Computed values

formula  symmetry  system  measured  functional  calculated E_g [eV]
AgPdSr2  P4/mmm, No. 123  -  -  HISS  0.00
LaRhGa  P4/nmm  (100) surface, 10.7 Å film  -  r2SCAN  0.00
IrCeSr2O6  P2_1/c, No. 14  -  band gap 0.3 eV (activation fit to high-temperature resistivity)  r2SCAN  0.00
MgGeN2  P2_1/c, No. 14  (010) surface, film thickness 9.8 Å  MgGeN2 (Pna21): band gap 4.28 eV (film, optical transmittance)  r2SCAN-L  2.32
ZrS  P4/nmm, No. 129  (100) surface, film thickness 5.4 Å  bulk ZrS (NaCl type, Fm-3m): band gap 0 eV (a metal, no gap)  HSE06  0.00
Fe2PtPdNi2  P4/mmm  (110) surface, 11.1 Å film  -  HISS  0.00
Zn3Mg2S4Se  Imm2, No. 44  (010) surface, film thickness 7.8 Å  -  BLYP  2.62
Nb5W4  I4/mmm  -  -  r2SCAN+SOC  0.00
Fe4GaAl3  Pmmm  -  -  MS1  0.00
NiPt3Fe4  P4/mmm, No. 123  (110) surface, film thickness 9.4 Å  -  HSE06  0.00
Ga2In5AlTe2Se6  Pm, No. 6  -  -  PBE0  1.52
Ca4MgNbO6  C2/m  -  -  optB86b-vdW  0.00
NiSi  -  (001) film, about 8 Å thick, with Pt for the outermost Ni  -  r2SCAN  0.00
Ru5Nb2Ti3  P2/m, No. 10  (110) surface, film thickness 8.4 Å  -  HSE06  0.00
TiSi  C2/c, No. 15  -  TiSi (Pnma): band gap 0 eV (metallic, no gap)  LAK  0.00
GaNiHf  P-62m, No. 189  -  -  HSE06  0.00